Crystal, Symmetry, System, Theory, Remark, Result, measured
LaBiAl2O6, Imm2, -, HSE, -, maximum first-shell bond length around bismuth 3.046 Å, -
IrPtCu2, P4mm, -, PET-OMat-S (machine-learned potential), -, average volume per atom 13.5 A^3/atom, -
Al2S2ClBr, Cm, "(010) biaxial strain, ε = -1.2%", HSE06+D3, -, calculated band gap Eg 4.45 eV, -
tetragonal GeP, I4mm, -, HSE06+D3(BJ), -, N(E) within ~0.2 eV of EF 0.179 states/eV per atom; mean Fermi speed 16.96 10⁵ m/s, -
NbNi4Ga, C2/m, "(010) biaxial strain, ε = +1%", GGA-PBEsol, -, lowest Γ-point phonon frequency excluding acoustic modes (imaginary reported as negative) 112.1 cm⁻¹, -
SnZrI5Cl, P1, -, CAM-B3LYP, -, bulk elastic modulus 5 GPa, -
Mg3Y3RhSi2, P-62m, -, GGA-PBEsol, -, lowest Γ-point phonon frequency excluding acoustic modes (imaginary reported as negative) 106.5 cm⁻¹; phonon-limited in-plane resistivity ρab at 300 K 34.62 uOhm cm; 300 K lattice-scattering resistivity along c 44.85 uOhm cm; e-ph coupling constant 0.262; mean free path of electrons at 300 K 6.912 nm, -
SbAsN6, R3, "uniaxial strain ∥ [11-20]: +1.5%, transverse dimensions constant", r²SCAN, doubtful, "orientationally averaged electronic relative permittivity εr,∞ 9.114; zero-frequency electronic refractive index (directional average) 3.019", -
Ruddlesden-Popper Sr2TiO4, I4/mmm, sheared by +1.5% between the [001] and [110] axes, DSH, -, calculated band gap Eg 4.69 eV, "unstrained Sr2TiO4 (I4/mmm): band gap 3.25 eV (powder, photoelectrochemical photocurrent spectrum)"
Ga2Al2PAs3, Amm2, -, DFT-LDA, -, calculated smallest valence-to-conduction band gap at the same k-point 1.025 eV, -
Ca2AuCuP2, P-6m2, -, SevenNet-0 (machine-learned potential), -, Voigt–Reuss–Hill shear modulus 22.78 GPa; Young's modulus E in the Hill approximation 62.16 GPa; elastic constant C11 137.3 GPa; elastic constant C12 96.13 GPa; elastic constant C13 43.82 GPa; elastic constant C33 88.65 GPa, -
LiCuSc2Se4, I-42m, +1.8% shear strain between [100] and [001], rev-vdW-DF2, -, calculated band gap Eg 1.50 eV, -